Computed values

At the MS2 level, HfGe in P6_3/mmc (starting model isostructural with NiAs) shows a calculated VBM–CBM gap of 0.00 eV. Experiment gives HfGe (Pnma) a band gap of 0 eV (metallic, no gap). At the rSCAN level, ordered In0.25Al0.75P0.5As0.5 in Cm shows a calculated VBM–CBM gap of 1.81 eV. At the PET-MAD-S 1.6 (machine-learned potential) level, Pd3GeSi2 in P4/mmm (remark: without LO-TO splitting) shows a highest-frequency Γ mode without LO–TO splitting of 317 cm^-1. According to vdW-DF-cx, AuCuZn4 in C2/m has a density of states within about 0.2 eV of the Fermi energy of 0.234 states/eV per atom.